{"formula": "CdZnS2", "sg": "P3m1", "xc": "HSE06@PBE", "theoretical band-gap energy [eV]": 2.43}
{"formula": "MgZnGa4O8", "sg": "F-43m", "xc": "GFN1-xTB (tight binding)", "lowest optical phonon frequency at Γ (imaginary shown as negative) [cm-1]": 66.00}
{"formula": "Sr2Ti2Sb2OF2", "sg": "I4/mmm", "case": "+0.5% isotropic strain within the (001) plane", "xc": "GGA-PBE", "theoretical band-gap energy [eV]": 0.00}
{"formula": "vacancy-ordered double perovskite K2PtBr6", "sg": "Fm-3m", "xc": "GGA-PBE", "theoretical band-gap energy [eV]": 1.15}
{"formula": "FeBr2", "case": "sheet", "xc": "GGA-PBEsol", "density of states within about 0.2 eV of the Fermi energy [states/eV per atom]": 0.984, "DOS spin polarization near EF [%]": -100, "highest spin magnetic moment among all atomic sites [μB]": 3.496}
{"formula": "T2-MgAl2C2", "sg": "P-3m1", "case": "-2.4% biaxial (11-20) strain at constant perpendicular cell length", "xc": "GGA-PBEsol", "me* [m_0]": 0.36}
{"formula": "CsRbI8", "sg": "Pc", "case": "-2% isotropic strain within the (001) plane", "xc": "GGA-PBE", "lattice parameter a [angstrom]": 10.51, "lattice parameter b [angstrom]": 8.952, "lattice constant c [angstrom]": 11.80, "mass per unit volume [g/cm3]": 4.033, "avg. NN distance rNN [angstrom]": 3.105, "shortest I–X distance (X in the first shell) [angstrom]": 2.827}
{"formula": "stishovite (SiO2)", "sg": "P4_2/mnm", "xc": "r²SCAN", "remark": "without LO-TO splitting", "ω_max(Γ) [cm-1]": 957, "measured": "highest zone-centre phonon = 967 cm⁻¹ (rutile (stishovite), Raman scattering)"}
{"formula": "Na2TaNbO6", "sg": "P4/mmm", "case": "[001]–[100] shear strain: +2.25%", "xc": "GGA-PBEsol", "remark": "doubtful", "me* [m_0]": 0.40}
{"formula": "CrSnO3", "sg": "R3", "xc": "GGA-PBE", "remark": "not the ground state", "atomic volume [Å3/atom]": 11.5}
{"formula": "Ga3Te4", "sg": "Fd-3m", "xc": "r2SCAN+D4", "theoretical band-gap energy [eV]": 0.00}
{"formula": "Cd3Hg3S5Se", "sg": "P3m1", "xc": "r²SCAN", "atomic volume [Å3/atom]": 26.4}
{"formula": "rutile NiF2", "case": "+0.8% strain applied along the [110] axis", "xc": "GGA-PBEsol", "net magnetization [μ_B/atom]": 0.00}
{"formula": "BiVSi2S2", "sg": "P4mm", "xc": "SevenNet-l3i5 (machine-learned potential)", "atomic volume [Å3/atom]": 17.7}
{"formula": "TiS2", "case": "sheet, at the lattice parameters of TiSe2", "xc": "GGA-PBEsol", "remark": "without LO-TO splitting", "ω_max(Γ) [cm-1]": 359}
{"formula": "RuRhAg2", "sg": "P4/mmm", "xc": "GGA-PBEsol", "theoretical band-gap energy [eV]": 0.00}
{"formula": "TlGaTi2S6", "sg": "Pmm2", "case": "-0.8% isotropic strain within the (001) plane", "xc": "GGA-PBEsol", "lattice parameter a [angstrom]": 4.745, "mass per unit volume [g/cm3]": 4.039}
{"formula": "PtPdTe2S2", "sg": "Pm", "xc": "DFT-LDA", "remark": "doubtful: it includes the strain energy of another functional's geometry", "formation energy from the elements [eV/atom]": -0.40}
{"formula": "hexagonal BaTiO3", "sg": "P6_3/mmc", "case": "+2% strain applied along the [1-100] axis", "xc": "rigid-ion Morse (force field)", "remark": "without LO-TO splitting", "ω_max(Γ) [cm-1]": 813, "measured": "unstrained BaTiO3 (P4mm): highest zone-centre phonon = 515 cm⁻¹ (single crystal, Raman)"}
{"formula": "CdZn3O4", "sg": "Amm2", "xc": "GGA-PBEsol", "formation energy from the elements [eV/atom]": -1.32}
{"formula": "SbTaF8", "sg": "Cmmm", "xc": "PET-MAD-S 1.6+D3(BJ) (machine-learned potential)", "lowest optical phonon frequency at Γ (imaginary shown as negative) [cm-1]": -163.6}
{"formula": "La4CuAlO8", "sg": "C2/m", "case": "-2.4% isotropic strain within the (010) plane", "xc": "GGA-PBEsol", "strain-induced change in total energy [meV atom⁻¹]": 11.23, "average in-plane stress (tensile positive) [GPa]": -5.515}
{"formula": "NiSc2SnO6", "sg": "P-6m2", "xc": "optB88-vdW", "atomic volume [Å3/atom]": 12.2}
{"formula": "Sc2GaAlSe6", "sg": "R3", "xc": "MACE-MPA-0 (machine-learned potential)", "formation energy from the elements [eV/atom]": -1.15}